{"compound": "MgCdSSe", "space_group": "P3m1", "system": "(11-20) surface, 12.5 Å film", "method": "MS2", "ionisation energy [eV]": 6.0}
{"compound": "Sb2Se2Te", "space_group": "R3m", "system": "sheet, 3 layers", "method": "PBE+D3(BJ)", "remark": "doubtful", "ionisation energy [eV]": 5.4}
{"compound": "tungsten molybdenum sulfide WMo2S6", "system": "neutral antisite W on the Mo sublattice in a sheet, periodic cell with 36 atoms", "method": "LDA", "ionisation energy [eV]": 6.2}
{"compound": "tetragonal ThSiO4(110) surface", "space_group": "I4_1/amd", "system": "5.0 Å thick film", "method": "PBEsol", "ionisation energy [eV]": 6.9}
{"compound": "Sb2OS2", "system": "atomically thin sheet", "method": "PBEsol", "ionisation energy [eV]": 5.3}
{"compound": "monoclinic SnBiSbTe4", "space_group": "P2_1/m", "system": "atomically thin sheet, 2L", "method": "r²SCAN+rVV10", "ionisation energy [eV]": 4.9}
{"compound": "SiSn", "space_group": "Pmma", "system": "(001) surface, 6.1 Å film, hydrogen-capped", "method": "r2SCAN", "ionisation energy [eV]": 5.2}
{"compound": "rhombohedral BiSbSe3", "space_group": "R3m", "system": "atomically thin sheet, 2L", "method": "r²SCAN+D3(BJ)", "remark": "doubtful", "ionisation energy [eV]": 5.6}
{"compound": "orthorhombic tantalum vanadium oxide TaVO5(100) surface", "space_group": "Pmn2_1", "system": "5.6 Å thick film", "method": "r2SCAN", "ionisation energy [eV]": 6.7}
{"compound": "InSb2Se4Br", "system": "sheet", "method": "r2SCAN", "ionisation energy [eV]": 5.8}
{"compound": "rhombohedral magnesium indium aluminum oxide MgInAlO4(11-20) surface", "space_group": "R3m", "system": "5.0 Å thick film", "method": "r2SCAN", "ionisation energy [eV]": 5.8}
{"compound": "rutile TiO2", "space_group": "P42/mnm", "system": "(110) surface, 12.9 Å film", "method": "HSE06", "ionisation energy [eV]": 8.5, "measured": "ionisation energy = 8.2 eV ((110) face)"}
{"compound": "BP", "space_group": "R-3m", "system": "(11-20) surface, 6.4 Å film", "method": "r²SCAN+D3(BJ)-ATM", "ionisation energy [eV]": 5.4}
{"compound": "trigonal strontium tin molybdenum oxide SrSnMoO6(11-20) surface", "space_group": "P312", "system": "10.7 Å thick film", "method": "PBE", "ionisation energy [eV]": 6.9}
{"compound": "LiGaS2", "space_group": "Pna21", "system": "(010) surface, 7.9 Å film", "method": "HSE06@PBE", "ionisation energy [eV]": 7.1}
{"compound": "CdHgS2", "space_group": "R3m", "system": "(11-20) surface, 6.3 Å film", "method": "PBE0@PBE", "ionisation energy [eV]": 6.8}
{"compound": "monoclinic ordered Sb2S0.5SeTe1.5", "space_group": "Cm", "system": "atomically thin sheet, 1-layer", "method": "r²SCAN+D3(BJ)", "remark": "doubtful", "ionisation energy [eV]": 5.3}
{"compound": "orthorhombic SiP", "space_group": "Cmc2_1", "system": "atomically thin sheet, 2L", "method": "PBE+D3(BJ)", "ionisation energy [eV]": 5.5}
{"compound": "monoclinic ordered Cd0.6Hg0.2Zn0.2Te(010) surface", "space_group": "Cm", "system": "6.8 Å thick film", "method": "PBE", "ionisation energy [eV]": 5.1}
{"compound": "monoclinic ordered BiSbTe2.5Se0.5", "space_group": "Cm", "system": "atomically thin sheet, 1-layer", "method": "PBE+D3(BJ)", "remark": "doubtful", "ionisation energy [eV]": 5.3}
{"compound": "orthorhombic Ga2NP(100) surface", "space_group": "Pmn2_1", "system": "7.0 Å thick film", "method": "HSE06", "ionisation energy [eV]": 6.2}
{"compound": "Si3H", "system": "atomically thin sheet, Br substitution at the outermost H sites", "method": "HSE06", "ionisation energy [eV]": 5.8}
{"compound": "tetragonal sodium aluminum germanide NaAlGe(100) surface", "space_group": "P4/nmm", "system": "8.4 Å thick film", "method": "r2SCAN", "ionisation energy [eV]": 3.3}
{"compound": "monoclinic HfO2", "space_group": "P21/c", "system": "(010) surface, 5.2 Å film", "method": "PBEsol", "ionisation energy [eV]": 3.9}
{"compound": "Zr4S4TeSe3", "system": "sheet", "method": "revPBE", "ionisation energy [eV]": 5.4}
{"compound": "Ge(001) surface", "system": "d_slab = 10.0 Å, hydrogen termination", "method": "PBEsol", "ionisation energy [eV]": 4.7}
{"compound": "monoclinic MoSSe", "space_group": "Pm", "system": "atomically thin sheet, 1-layer", "method": "LDA", "remark": "doubtful", "ionisation energy [eV]": 6.2}
{"compound": "rhombohedral BaCeO2F2(11-20) surface", "space_group": "R3m", "system": "4.1 Å thick film", "method": "PBE", "ionisation energy [eV]": 5.2}
{"compound": "alpha-quartz SiO2", "space_group": "P3221", "system": "(0001) surface, 9.1 Å film", "method": "HSE06@PBE", "ionisation energy [eV]": 9.8, "measured": "SiO2 (amorphous): ionisation energy = 9.4 eV"}
{"compound": "1T-SnSe2", "space_group": "P-3m1", "system": "sheet, 5 layers", "method": "PBE+D3(BJ)", "ionisation energy [eV]": 5.8}
{"compound": "rhombohedral In2NSb(11-20) surface", "space_group": "R3m", "system": "3.9 Å thick film", "method": "PBE", "ionisation energy [eV]": 4.7}
{"compound": "rock-salt BaSe", "space_group": "Fm-3m", "system": "(001) surface, 10.0 Å film", "method": "PBE+D3", "ionisation energy [eV]": 4.2, "measured": "BaSe (cubic, Fm-3m): ionisation energy = 4.7 eV (298 K, photoelectric threshold)"}